## Ca2CuH5 (I4mm)
r²SCAN results
computed E_g: 0.00 eV

## antimony selenoiodide (SbSeI) (Pnma)
r²SCAN+rVV10 results
computed E_g: 1.62 eV
measured: band gap 1.66 eV (indirect)

## Cs2Br5Cl (P21/m)
r²SCAN+rVV10 results
computed E_g: 2.51 eV

## HgK2SnTe4 (I-42m)
HSE results
computed E_g: 1.10 eV

## Cl4O2RbRe (P1)
HSE results
computed E_g: 2.40 eV

## In2LiTi3 (P4/mmm)
r²SCAN results
computed E_g: 0.00 eV

## lithium nitride (Li3N) (P6/mmm)
HSE results
computed E_g: 2.04 eV
measured: band gap 2.2 eV (300 K)

## P2SrZn2 (P-3m1)
DD-r²SCANH with spin-orbit coupling results
computed E_g: 1.57 eV
measured: band gap 1.7 eV (powder, diffuse reflectance)

## Sb2Sn3 (R-3m)
rev-vdW-DF2 results
computed E_g: 0.00 eV
measured: Sb2Sn3 (phase not stated): band gap 0 eV (a metal, no gap)

## ordered PtAs1.5P0.5 (R-3)
HSE results
computed E_g: 0.74 eV

## Ca2Cu2N3Sr (I4/mmm)
r²SCAN results
computed E_g: 0.00 eV

## KNa2BP2 (I4/mmm)
r²SCAN results
computed E_g: 2.18 eV

## Cl3GaMg (R3m)
GW (G₀W₀@r²SCAN) results
computed E_g: 6.48 eV

## AsBrMg2 (I-42d)
HSE06+D3 results
computed E_g: 2.36 eV

## AlCa2GaSi2 (P3m1)
r²SCAN+rVV10 results
computed E_g: 0.00 eV

## CaO4SrTi (I4mm)
DD-r²SCANH with spin-orbit coupling results
computed E_g: 4.25 eV